Calculations on 6H-SiC (P63mc) with r2SCAN yield a calculated bandgap of 2.40 eV. Experiment gives it a band gap of 3.0 eV (6H, UV-Vis-NIR transmission). Calculations on Al2SnSe (I-42d) with HSE12s yield a calculated bandgap of 1.61 eV. Calculations on Ag2As (P4/nmm, tetragonal) with rev-vdW-DF2 yield a calculated bandgap of 0.00 eV. With PBEsol, we obtain for CdPb4S5 (Immm, orthorhombic) (using the MgPb4S5 cell parameters) a calculated bandgap of 0.34 eV. Calculations on In (P6_3/mmc, hexagonal) (relaxed from P63/mmc) with sX-LDA yield a calculated bandgap of 0.00 eV. Experimentally, In (phase not stated) has a band gap of 0 eV (a metal, no gap). With optB88-vdW, we obtain for Al4IrLa2Pd (Amm2, orthorhombic) a calculated bandgap of 0.00 eV. With optB88-vdW, we obtain for CaIr2PSi (I4mm, tetragonal) a calculated bandgap of 0.00 eV. With r2SCAN-L, we obtain for LuMgNO (Pmma, orthorhombic) a calculated bandgap of 1.54 eV. Calculations on CdPd4SnZn2 (P4/mmm, tetragonal) with HSE06 yield a calculated bandgap of 0.00 eV. Calculations on CGaZr2 (R-3m, rhombohedral) with r2SCAN yield a calculated bandgap of 0.00 eV. Calculations on Ag3AsSe4 (P-43m) (-1.6% biaxial strain in the (111) plane) with MGGAC yield a calculated bandgap of 0.00 eV. Calculations on F4FeLi (Cmmm, orthorhombic) (+0.8% uniaxial strain parallel to [100]) with r2SCAN+rVV10 yield a calculated bandgap of 2.07 eV. With HISS+SOC, we obtain for Zn2SnSiSbAs3 (P1) a calculated bandgap of 1.29 eV. With PBEsol, we obtain for Ca2Se5W (C2, monoclinic) a calculated bandgap of 0.44 eV. With PBEsol+U, we obtain for AgNi4Sc (F-43m, cubic) (using the NdNi4Ag cell parameters) a calculated bandgap of 0.00 eV. With LDA, we obtain for Hf4AuC2As (P-6m2) a calculated bandgap of 0.00 eV. Calculations on AlBAs2 (P-4m2) (+1.6% uniaxial strain along [001], other dimensions held) with r2SCAN yield a calculated bandgap of 0.86 eV. With GFN1-xTB (tight binding), we obtain for C3Ge5 (I-42m, tetragonal) a calculated bandgap of 0.56 eV. With r2SCAN, we obtain for SSe2TeZn4 (I-42m, tetragonal) (-3% axial strain along [001] at fixed cross-section) a calculated bandgap of 1.94 eV. Calculations on CaGe4O9 (C2, monoclinic) with HSE06 yield a calculated bandgap of 5.19 eV. Calculations on ordered Mg0.25Cd0.75S (R3m, rhombohedral) (-4.5% (10-10) biaxial strain, out-of-plane dimension fixed) with HISS yield a calculated bandgap of 3.10 eV. With r2SCAN, we obtain for Al2CuSc (C2/m, monoclinic) a calculated bandgap of 0.00 eV. Calculations on ordered Cd0.75Zn0.25O (Pm, monoclinic) ([001]–[010] shear strain: +3.6%) with SOGGA11-X yield a calculated bandgap of 3.18 eV. As measured, unstrained Cd0.75Zn0.25O (alloy, Fm-3m) has an optical gap of 2.8 eV. With PBEsol+DMFT, we obtain for TiMo2Ru (F-43m) (at 9 GPa) a calculated bandgap of 0.00 eV.